DFT results

Within DFT (r2SCAN), cubic Co₂ZnSi (space group Fm-3m) is found to have a mean atomic volume of 10.7 Å^3/atom. tetragonal CoPtNi₃Al₃ (space group P4mm) was studied in PET-OMat-S (machine-learned potential), where its mean atomic volume equals 12.2 Å^3/atom. Within r2SCAN+SOC, KCuTe (space group P63/mmc) is found to have a mean atomic volume of 28.7 Å^3/atom. In the lab, it shows a volume of 28.57 Å³/atom (diffraction). BaGe3Te4 (space group Pm) was studied in PET-OMat-S (machine-learned potential), where its mean atomic volume equals 32.6 Å^3/atom. Within PET-OMat-S (machine-learned potential), orthorhombic Ir₄NiPd₄ (space group Imm2) is found to have a mean atomic volume of 14.4 Å^3/atom. orthorhombic CaCuO₂ (space group Cmmm) was studied in r2SCAN+D3(BJ)-ATM, where its mean atomic volume equals 11.9 Å^3/atom. Within r2SCAN+D3(BJ)-ATM, monoclinic Li₂NbO₃ (space group C2/m) is found to have a mean atomic volume of 9.4 Å^3/atom. Within DFT (r2SCAN), tetragonal La₂ScGe₂ (space group P4/mbm) is found to have a mean atomic volume of 26.2 Å^3/atom. Within DFT (r2SCAN), orthorhombic Nb₄AgAu₃In₄ (space group Imm2) is found to have a mean atomic volume of 18.8 Å^3/atom. Ti3Nb3Rh4Cu4Al2 (space group Fmm2) was studied in DFT (r2SCAN), where its mean atomic volume equals 14.7 Å^3/atom. Within r2SCAN+rVV10, orthorhombic rubidium difluoroiodate (RbIO₂F₂) (space group Pca2₁) is found to have a mean atomic volume of 18.2 Å^3/atom. orthorhombic HfCoSi (space group Pnma) was studied in PET-OMat-S (machine-learned potential), where its mean atomic volume equals 14.5 Å^3/atom. monoclinic Ge₂Te (space group P2₁/m) was studied in rVV10, where its mean atomic volume equals 29.2 Å^3/atom. monoclinic ordered Cs₀.₆₂₅Na₀.₃₇₅Te (space group Cm) was studied in DFT-PBEsol (remark: doubtful: the cells may differ in a second way, such as a distortion that only some of them made, so their differences needn't come from the stated change), where its mean atomic volume equals 40.0 Å^3/atom. monoclinic CaSc₂Zn₉ (space group C2/m) was studied in DFT-PBEsol, where its mean atomic volume equals 16.4 Å^3/atom. Within MACE-MPA-0 (machine-learned potential), orthorhombic RhIrPt₂ (space group F222) is found to have a mean atomic volume of 14.8 Å^3/atom. Within r2SCAN+D3(BJ), monoclinic Sc₆S₅ (space group C2/m) is found to have a mean atomic volume of 18.3 Å^3/atom. monoclinic ordered Zn₀.₁Cd₀.₃Hg₀.₆S₀.₄Te₀.₆ (space group Pm) was studied in DFT-PBEsol, where its mean atomic volume equals 29.9 Å^3/atom. Within DFT-PBEsol, V5CuSi2 (space group P-4m2) is found to have a mean atomic volume of 12.4 Å^3/atom. monoclinic In₆GaBi₂ (space group C2/m) was studied in DFT (r2SCAN), where its mean atomic volume equals 27.5 Å^3/atom. orthorhombic ordered In₀.₆Ga₀.₂Al₀.₂Sb (space group Imm2) was studied in hybrid DFT (HSE06), where its mean atomic volume equals 32.6 Å^3/atom. Within DFT (r2SCAN), BaZn2O3 (space group Immm) is found to have a mean atomic volume of 13.3 Å^3/atom. Within r2SCAN+rVV10, tetragonal CdSn₂Se₃ (space group I4/mmm) is found to have a mean atomic volume of 25.7 Å^3/atom. Within DFT (r2SCAN), tetragonal PoSe (space group P4/mmm) is found to have a mean atomic volume of 30.6 Å^3/atom.